Calculated properties

ordered SnSe₀.₇₅S₁.₂₅ (Cm) was studied in PBE+D3(BJ), where its conduction-band effective mass equals 0.48 mₑ. Mg6Zn5In (Imm2) was studied in GGA-PBE, where its enthalpy of formation equals -0.03 eV/atom. Within LDA, the (001) face of iridium silicide (IrSi) (P2₁3) (thickness t = 4.7 Å) is found to have an EA of 5.00 eV. Within GGA-PBE, the marcasite FeTe₂ (001) surface (Pnnm) (thickness t = 7.8 Å) (remark: doubtful) is found to have a work function of 4.74 eV. Within GGA-PBEsol, a (001) film of scandium indium nitride (Sc₂InN₃) (≈10-Å-thick layer, film plane {110} in the underlying cubic frame, outermost Sc exchanged for Y) is found to have a ⟨dNN⟩ of 2.207 Å, a z_max − z_min of the atomic positions of 8.160 Å and a substituent–host nearest-neighbor distance in the film of 2.245 Å. Within GGA-PBE, the (100) face of KZn₂Ga₂ intermetallic (P4/nmm) (thickness t = 6.7 Å) is found to have a ⟨dNN⟩ of 2.750 Å, a z_max − z_min of the slab's atomic positions of 5.039 Å and a smallest interatomic separation of 2.433 Å. The (10-10) face of WMo₂ intermetallic (P-3m1) (thickness t = 7.7 Å) was studied in LDA, where its DOS near EF (about ±0.2 eV) equals 0.895 states/eV per atom. ordered Al₀.₇₅In₁.₂₅NP (Cm) was studied in LDA, where its average distance from Al to the nearest atom equals 1.905 Å and its average distance from In to the nearest atom equals 2.189 Å. Within GGA-PBE, tantalum tungsten molybdenum phosphide (TaWMo₅P₇) (P3m1) is found to have a lattice parameter along the a axis of 3.255 Å and a lattice parameter c of 22.53 Å. V_Ge⁰ (site 4 of 7) in ordered Ge₀.₈₇₅Si₀.₁₂₅ (R3m) (32-site supercell, μ_Ge at the Ge-rich limit) was studied in MACE-MPA-0 (machine-learned potential), where its formation energy equals 1.74 eV. Within GGA-PBEsol, Ti₃SiO₈ (C222) is found to have a density ρ of 3.892 g/cm3, a ⟨dNN⟩ of 1.846 Å, a lattice parameter along the a axis of 5.227 Å, a b-axis length of 9.348 Å, a lattice parameter c of 5.234 Å and an average distance from Ti to its 6 nearest neighbors of 1.944 Å. V_N⁰ in ZrNbCN (P4/mmm) (32-atom host supercell, chemical potentials taken from the elemental phases) was studied in r²SCAN, where its formation energy equals 3.29 eV. platinum cadmium antimonide (PtCdSb₃) (I4mm) was studied in r²SCAN, where its DOS near EF (about ±0.2 eV) equals 0.462 states/eV per atom. Within GGA-PBEsol, Ag_Cd⁰ in AgCd intermetallic (Pm-3m) (32-site supercell, μ_Ag at the Ag-rich limit) is found to have a formation energy of -0.02 eV. Within GGA-PBE, natrite (Na₂CO₃) is found to have an atomic volume of 12.0 Å³/atom. Measurements on it find a volume of 11.52 Å³/atom (diffraction). Within HSE06@PBE, zirconium oxide (ZrO₂) (Pca2₁) is found to have a calculated largest spacing between adjacent energy levels near the Fermi level of 5.929 eV and a calculated E_LUMO − E_HOMO of 5.929 eV. In experiments on ZrO2 (phase not stated), the band gap is 5.68 eV.